DFT results

crystal  space group  case  method  remark  result  observed
AlIn3P4 (aluminum indium phosphide)  P-43m, #215  neutral antisite In on the P sublattice (In_P), 32-atom supercell  DFT-PBE  -  mean outward displacement of first-shell atoms from the defect site 0.182 angstrom; largest host-atom relaxation distance 0.310 angstrom  -
Be-Mn-Co compound Be2MnCo  Fm-3m, #225  (110) surface plane, 3.7 Å slab  DFT-PBEsol  -  surface energy 2.69 J m-2  -
SnSiO4  P2, #3  N dopant on an O site (N_O) (site 2 of 6), 8.33% N doping  PBE0@PBE  -  computed energy of the lowest unoccupied state relative to the highest occupied state 2.767 eV; total spin magnetic moment of the cell 1 μ_B; maximum site-projected spin moment 0.277 μ_B  -
Pd-Ni-Zn compound PdNiZn2  Pmmm, #47  Au dopant on a Pd site (Au_Pd), on 1 of 8 sublattice sites  DFT-PBE  -  electronic DOS in a window of about ±0.4 eV centered on the Fermi energy 0.330 states/eV per atom  -
tolbachite (copper dichloride)  -  isolated sheet, 1 layer thick  PBE+D3(BJ)  -  ionization energy 6.60 eV  -
Bi3SbSeTe5  Cm, #8  -  DFT-PBE  -  conduction-band effective mass 0.13 mₑ  -
Sn5PbS4Se2  Amm2, #38  -  MACE-MPA-0 (machine-learned potential)  -  highest zone-center phonon frequency of the computed cell 188.0 1/cm  -
BaSnP2O8  C2/m  Si substituting for P, 12.5% Si  DFT (r2SCAN)  -  unit cell dimension a 8.246 angstrom; b-axis length 5.297 angstrom; length of lattice vector c 7.883 angstrom; average distance from the impurity site to the 4 nearest atoms 1.620 angstrom; lattice volume change on a per-atom basis 0.717 %  -
Al7As4Sb3  R3m, #160  neutral As self-interstitial (As_i), 42-atom supercell  DFT-PBEsol  -  largest host-atom relaxation distance 1.151 angstrom  -
Si13C3  Pm, #6  neutral Si self-interstitial (Si_i), 32-atom supercell  DFT (r2SCAN)  -  electronic DOS in a window of about ±0.4 eV centered on the Fermi energy 0.185 states/eV per atom  -
matlockite-type SrFBr  P4/nmm  (100) surface, 8.4 Å film  DFT-PBEsol  -  ionization energy 5.99 eV  -
CsRbPdCl6 (cesium rubidium palladium chloride)  F-43m, #216  -  DFT (r2SCAN)  -  conduction-band effective mass 0.80 mₑ  -
TaWN2 (tantalum tungsten nitride)  Pmc2_1, #26  -  DFT-PBE  -  electronic DOS in a window of about ±0.2 eV centered on the Fermi energy 0.410 states/eV per atom  -
GeSi2N4  Pm, #6  -  PET-OMAD-S (machine-learned potential)  -  volume 11.1 Å³ per atom  -
CdZnSeTe  R3m  Ga substituting for Zn, 1 in 7  DFT (LDA)  -  energy of substitution 0.77 eV  -
Ga4TeSeS2  Cm, #8  isolated sheet, thickness of 2 layers  MS2  -  computed E_gap 1.36 eV  -
Ga2SeS  P-6m2, #187  As dopant on a Se site (As_Se), on 1 of 8 sublattice sites  optB88-vdW  doubtful: the moment doesn't fit the electron count, so bands are partly filled on this k-mesh  total spin magnetic moment of the cell 0.555 μ_B; maximum site-projected spin moment 0.101 μ_B  -
HfSn2Se6 (hafnium tin selenide)  C2/m, #12  -  PET-OMat-S+D3(BJ) (machine-learned potential)  -  volume 25.4 Å³ per atom  -
MgO  Fm-3m  -  MACE-MPA-0 (machine-learned potential)  -  polycrystalline shear modulus in the Voigt-Reuss-Hill approximation 114.3 GPa; modulus of elasticity (Hill average) 272.7 GPa; C11 265.5 GPa; C12 88.88 GPa; C44 135.9 GPa; Voigt-Reuss-Hill Poisson ratio ν_VRH 0.193  shear modulus 128 GPa (cubic, polycrystal, 293 K), Young's modulus 320 GPa (cubic), C11 297.08 GPa (single crystal, 298 K), C12 95 GPa (periclase, single crystal), C44 157.1 GPa (cubic, single crystal), Poisson's ratio 0.175
BaPb3  R-3m  (0001) surface, 14.3 Å film  DFT-PBEsol  -  surface energy 0.44 J m-2  -
SnSSe  P3m1  sheet, 5 layers  PET-OMat-S+D3(BJ) (machine-learned potential)  -  cleaving energy 0.36 J m-2  -
tungsten(IV) sulfide (WS2)  P6_3/mmc, #194  I dopant on a S site (I_S), on 1 of 16 sublattice sites  PBE+D3(BJ)  -  energy of substitution 2.40 eV  -
zirconium titanate (ZrTiO4)  -  (100) thin film, ~10 Å thick, outermost O replaced by S  DFT-PBE  -  ionization energy 7.30 eV  -
cubic zinc monoselenide  -  -  revPBE  -  volume 24.1 Å³ per atom  volume 22.76 Å³/atom (diffraction)